[DFT-r2SCAN] fcc aluminum: bulk modulus = 95 GPa [lab value: bulk modulus 70 GPa (typical value)]
[DFT-PBE] L21 NbRu2Al: bulk modulus = 231 GPa
[EAM (force field)] Co4Al3Fe [P4/mmm]: bulk modulus = 125 GPa
[MACE-MPA-0 (machine-learned potential)] ordered Al0.5Ga0.5P0.5Sb0.5 [Pm]: bulk modulus = 66 GPa
[PBE+D3(BJ)] ReSSe [P6_3mc]: bulk modulus = 56 GPa
[PET-OMAD-S (machine-learned potential)] ordered Sc0.6In0.4N [I4/mmm]: bulk modulus = 188 GPa
[DFT-PBEsol] ThNi2H2 [P6/mmm]: bulk modulus = 149 GPa
[AM05] rock-salt scandium nitride: bulk modulus = 209 GPa [lab value: bulk modulus 221 GPa (powder, synchrotron XRD in a diamond anvil cell to 53.9 GPa)]
[DFT-PBEsol] rock-salt chromium nitride [Fm-3m] (remark: not the ground state): bulk modulus = 201 GPa [lab value: bulk modulus 257 GPa (powder, 300 K, synchrotron X-ray diffraction in a large-volume press)]
[DFT-PBE] Li3Ga [Fm-3m]: bulk modulus = 26 GPa
[DFT-PBE] titanium nitride (TiN) [P6_3/mmc]: bulk modulus = 276 GPa [lab value: TiN (rock-salt, Fm-3m): bulk modulus 318 GPa]
[PET-OMat-S (machine-learned potential)] CuCoNiAl3 [P3m1]: bulk modulus = 149 GPa
[rev-vdW-DF2] Tl2Te5 [I4/m]: bulk modulus = 20 GPa
[DFT-r2SCAN] CdHg2SeTe2 [P3m1]: bulk modulus = 43 GPa
[PET-OMat-S (machine-learned potential)] Ni3Cu3Sn2 [Pmm2]: bulk modulus = 137 GPa
[PET-OMAD-S (machine-learned potential)] Ga4N3P [P-43m]: bulk modulus = 141 GPa
[GFN1-xTB (tight binding)] Al6P5As [Cm]: bulk modulus = 54 GPa
[DFT-r2SCAN] Al3As2Sb [P3m1]: bulk modulus = 67 GPa
[DFT-PBE] fcc titanium: bulk modulus = 109 GPa [lab value: Ti (α (hcp), P63/mmc): bulk modulus 105.1 GPa]
[SevenNet-l3i5 (machine-learned potential)] InAl5 [C2/m]: bulk modulus = 59 GPa
[MACE-MPA-0 (machine-learned potential)] Hg4STe2Se [Pmm2]: bulk modulus = 38 GPa
[MACE-MPA-0 (machine-learned potential)] titanium dioxide (TiO2) [P3_221]: bulk modulus = 34 GPa [lab value: TiO2 (tetragonal): bulk modulus 206 GPa (polycrystal, 293 K, isotropic average from single-crystal data)]
[SevenNet-l3i5 (machine-learned potential)] Y2AuO4 [I4/mmm]: bulk modulus = 137 GPa
[PET-MAD-S 1.6 (machine-learned potential)] B1 lead sulfide, NaCl-type starting structure: bulk modulus = 57 GPa [lab value: bulk modulus 52.88 GPa (galena, 298 K)]
[MACE-MPA-0 (machine-learned potential)] Ta2HfSi6 [C222]: bulk modulus = 216 GPa
[DFT (LDA)] SrAgAs [P6_3/mmc]: bulk modulus = 63 GPa
[PET-OMat-S (machine-learned potential)] Sc2RuFeO6 [R3]: bulk modulus = 174 GPa
[DFT-PBEsol] ordered GaAs0.5Sb0.5 [P-4m2], cell parameters taken from In2AsSb: bulk modulus = 19 GPa
[PW91] Li4H3O3I [P2_1/m]: bulk modulus = 20 GPa
[MACE-MPA-0 (machine-learned potential)] HfZrTiN3 [C2/m]: bulk modulus = 257 GPa
[EAM (force field)] FeCoAu [Pmm2]: bulk modulus = 158 GPa
[DFT-PBEsol] CdVO3 [P4mm]: bulk modulus = 76 GPa